Simulation summary

Crystal	Space group	System	Theory	Remark	Result	observed
Nb2Ni intermetallic	P6_3/mmc	-	PBEsol	-	bulk modulus B 196 GPa	-
Ga2AlN2P	Imm2	-	PBEsol	-	longest P–neighbour distance in the first coordination sphere 2.312 angstrom	-
Tl2ZnGeS4	I-42m	-	r²SCAN+SOC	-	mh* (harmonic average over directions) 0.766 m_0	-
barium gallium silicide Ba2GaSi3	Pmm2	-	HSE06	-	enthalpy of formation -0.4 eV atom⁻¹	-
MgSiN2	P3m1	-	PET-OMAD-S (machine-learned potential)	-	volume 11 Å³/atom	-
tin iron germanide SnFe3Ge2	P6/mmm	-	PBEsol	-	enthalpy of formation -0.2 eV atom⁻¹	-
LaMn2SbAs	Cmcm	-	rev-vdW-DF2	-	net spin moment 0.8 μB/atom	-
ZrVMo	P3m1	-	PBEsol	-	mean ρ0 × λ over crystal directions 7.752 10⁻¹⁶ Ω m²; resistivity–mean free path product in the basal plane 8.795 10⁻¹⁶ Ω m²; ρλ figure of merit for c-axis transport 6.266 10⁻¹⁶ Ω m²; Poisson's ratio (Voigt–Reuss–Hill average) 0.401; polycrystalline longitudinal sound velocity 5.149 km s⁻¹; shear sound speed (polycrystalline) 2.097 km s⁻¹	-
cobalt palladium copper nitride CoPdCu2N	P4/mmm	-4.5% (001) biaxial strain	HSEsol	-	highest spin moment of any atom 1.906 Bohr magnetons	-
TaAg2In intermetallic	P2/m	-	PBEsol	-	enthalpy of formation 0.2 eV atom⁻¹	-
Nb5Hf intermetallic	C2/m	-	PBEsol	-	lowest Γ-point phonon frequency excluding acoustic modes (imaginary reported as negative) 93.36 cm⁻¹	-
Mg2Y2LuIn intermetallic	P-3m1	+1.5% (0001) biaxial strain	PET-OMAD-S (machine-learned potential)	-	lowest Γ-point phonon frequency excluding acoustic modes (imaginary reported as negative) 65.42 cm⁻¹	-
TaNbRu4Pt2 intermetallic	I4/mmm	-	HSE06	-	volume 15 Å³/atom	-
CaCuAl	P4/nmm	-	PBEsol	-	elastic stiffness c33 62.36 GPa; elastic stiffness c44 36.06 GPa; polarization-averaged intraband plasma energy 5.451 eV; ωp (basal plane) 6.340 eV; intraband plasma frequency ωp (E ∥ c) 2.954 eV; mean ρ0 × λ over crystal directions 11.62 10⁻¹⁶ Ω m²	-
α-GaN	-	under uniaxial strain of +2.4% in the [11-20] direction	r²SCAN	-	a-axis lattice constant 3.189 angstrom; c 5.173 angstrom; calculated density 6.009 g/cm^3; mean nearest-neighbour distance 1.952 angstrom; d_min(Ga–first shell) 1.952 angstrom; longest Ga–neighbour distance in the first coordination sphere 1.963 angstrom	unstrained GaN (2H, P63mc): a = 3.19, c = 5.18 Å; unstrained GaN (wurtzite, P63mc): density 6.15 g/cm³ (300 K)
HfAuAl	F-43m	-0.5% biaxial strain in the (001) plane	LDA	-	volume 20 Å³/atom	-
ordered Ta0.5Nb0.5Mn	P4/mmm	-	PBEsol	without LO-TO splitting	highest phonon wavenumber at q = 0 (without LO–TO splitting) 284 cm⁻¹	-
NaLaIn2Cl6	R3	-	PBEsol	-	volume 31 Å³/atom	-
trirutile MgTa2O6	-	-3% (001) biaxial strain	HSE06	-	computed VBM–CBM gap 4.6 eV	MgTa2O6 (P42/mnm): optical gap 4.28 eV (at an unstated temperature, from the absorption edge in transmission, on a single crystal)
MgNiCuZn	F-43m	at 10 GPa	LDA	-	volume 12 Å³/atom	-
ZrSnSSe3	Cm	-	HSE06+D3(BJ)	-	computed VBM–CBM gap 1.0 eV	-
magnesium lead tin selenide MgPb3Sn2Se6	P3m1	-	HSE06	-	computed lowest direct bandgap 0.391 eV	-
yttrium aluminum gallium nitride YAl2GaN4	Pm	-	PBEsol	-	bulk modulus B 164 GPa	-
Sn3Si5GeC3	Cm	-3% (001) biaxial strain	r²SCAN	-	longest C–neighbour distance in the first coordination sphere 2.200 angstrom; (001) out-of-plane strain 1.090 %	-